Calculated properties

According to PBEsol, antifluorite Na2Se in Fm-3m (-1% biaxial strain in the (110) plane) has an incompressibility of 27 GPa. At the r2SCAN level, cubic In in Im3̄m shows an average volume per atom of 26.7 Å^3/atom. When In (I4/mmm) is measured, the volume is 26.02 Å³/atom (diffraction). According to PBEsol, half-Heusler NiMgSb has a cell parameter a of 6.012 angstrom, a volumetric mass density of 6.258 g cm⁻³ and an average distance from each atom to its closest neighbor of 2.603 angstrom. When it is measured, a = 6.048 Å (cubic fluorite-like). At the PET-OMAD-S (machine-learned potential) level, rhombohedral Mg₂PI in R3̄m shows a GH of 25.23 GPa, a Young's modulus (Voigt–Reuss–Hill average) of 64.09 GPa, a c11 of 103.7 GPa, a c12 of 28.35 GPa, a c13 of 21.43 GPa and a c33 of 74.94 GPa. According to r2SCAN, NbMo in Cmme has a lowest optical phonon frequency at Γ (imaginary shown as negative) of 107.0 cm-1. At the PBE level, tetragonal ordered Ta₀.₅Nb₀.₅C in P4/mmm shows an average volume per atom of 11.2 Å^3/atom. According to PBEsol, NiAs-type CuSn ((0001) in-plane biaxial strain of +1.2%) has an average volume per atom of 18.6 Å^3/atom. Experimentally, unstrained CuSn (P63/mmc) has a volume of 19.33 Å³/atom (diffraction). At the PBEsol level, W2CoB2 in Immm shows an average volume per atom of 10.1 Å^3/atom. In the lab, W2CoB2 (Immm) shows a volume of 10.26 Å³/atom (diffraction). According to PET-OMAD-S (machine-learned potential), Na4BrCl3 in Pm-3m has a GH of 14.54 GPa, a Young's modulus (Voigt–Reuss–Hill average) of 36.36 GPa, a highest Gamma-point phonon wavenumber of the calculated cell of 195.0 cm-1, an energy of mixing ΔE_mix (reference states: NaCl and NaBr, both in space group Fm3̄m) of 8.963 meV per atom, a polycrystalline Poisson's ratio ν (Hill average) of 0.250 and an isotropic aggregate VP of 4.184 km s⁻¹. According to PBEsol, hexagonal TaN in P6̄2m ([112̄0]–[11̄00] shear strain: +1.5%) has an average DOS within approximately ±0.2 eV of the Fermi level of 0.096 states/eV per atom, a direction-averaged Drude plasma frequency of 3.252 eV, a directionally averaged resistivity–mean free path product of 34.59 10⁻¹⁶ Ω m², a strain energy per atom of 1.321 meV per atom and a shear stress τ of 2.514 GPa. According to PET-OMat-S (machine-learned potential), cubic InAgNi₂ in Fm3̄m has an average volume per atom of 14.7 Å^3/atom. According to PBEsol, B2 ZnAu has an average DOS within approximately ±0.2 eV of the Fermi level of 0.232 states/eV per atom, an average Fermi velocity of 14.81 10⁵ m/s, a direction-averaged Drude plasma frequency of 9.469 eV and a directionally averaged resistivity–mean free path product of 8.177 10⁻¹⁶ Ω m². According to LDA, tetragonal WMoPb₂O₈ in I4̄ has an isotropic aggregate VP of 3.869 km s⁻¹, an isotropic aggregate VS of 1.848 km s⁻¹ and a Debye temperature (elastic) of 256.7 K. At the PBE level, trigonal ZnSiN₂ in P3m1 ((101̄0) in-plane biaxial strain of -1%) shows an orientationally averaged effective hole mass (harmonic average) of 0.597 m_e, a strain energy per atom of 2.489 meV per atom and a mean in-plane stress (negative in compression) of -3.624 GPa. At the PBEsol level, tetragonal TiH₂ shows a conduction-electron mean free path at room temperature of 7.275 nm. According to PBEsol, cubic TaKO₃ in Pm3̄m has an average volume per atom of 12.7 Å^3/atom. In experiments on it, the volume is 12.69 Å³/atom (298 K, diffraction). According to Vashishta (force field), zinc-blende InP (uniaxially strained by +3% along [001], zero transverse strain) has a strain energy per atom of 6.849 meV per atom and a uniaxial stress σ (positive in tension) of 2.639 GPa. At the PBEsol level, LaAl2Ge2 in P-3m1 (+2% uniaxial strain along [0001], other dimensions held) shows an average DOS within approximately ±0.2 eV of the Fermi level of 0.378 states/eV per atom, a direction-averaged Drude plasma frequency of 4.324 eV, an unscreened plasma energy in the basal plane of 5.069 eV, an intraband plasma energy for polarisation parallel to the c axis of 2.168 eV, a directionally averaged resistivity–mean free path product of 17.88 10⁻¹⁶ Ω m² and a ρλ perpendicular to the c-axis of 13.33 10⁻¹⁶ Ω m². According to PET-MAD-S 1.6 (machine-learned potential), α-Ta (under biaxial strain of +1.5% in the (001) plane, other dimensions fixed) has a strain energy per atom of 7.257 meV per atom and a mean in-plane stress (negative in compression) of 4.169 GPa. At the PBEsol level, CsBi in P4/mmm shows a calculated bandgap energy of 0.00 eV. According to PBEsol, A15 Ta₃Si in Pm3̄n has a lowest optical phonon frequency at Γ (imaginary shown as negative) of -26.91 cm-1. At the LDA level, epsilon-HfH₂ ((001) in-plane biaxial strain of -1.6%) shows a ρλ perpendicular to the c-axis of 17.41 10⁻¹⁶ Ω m², a c-axis resistivity–mean free path product of 16.23 10⁻¹⁶ Ω m², a strain energy per atom of 2.926 meV per atom and a mean in-plane stress (negative in compression) of -3.074 GPa. At the PBE0@PBE level, cubic ordered Mg₀.₇₅Zn₀.₂₅O in Pm3̄m ((001) in-plane biaxial strain of -2%) shows a calculated smallest direct gap of 6.037 eV. At the PET-OMat-S (machine-learned potential) level, tetragonal AlAgRuNb in I4̄m2 shows an E_form of -0.01 eV/atom.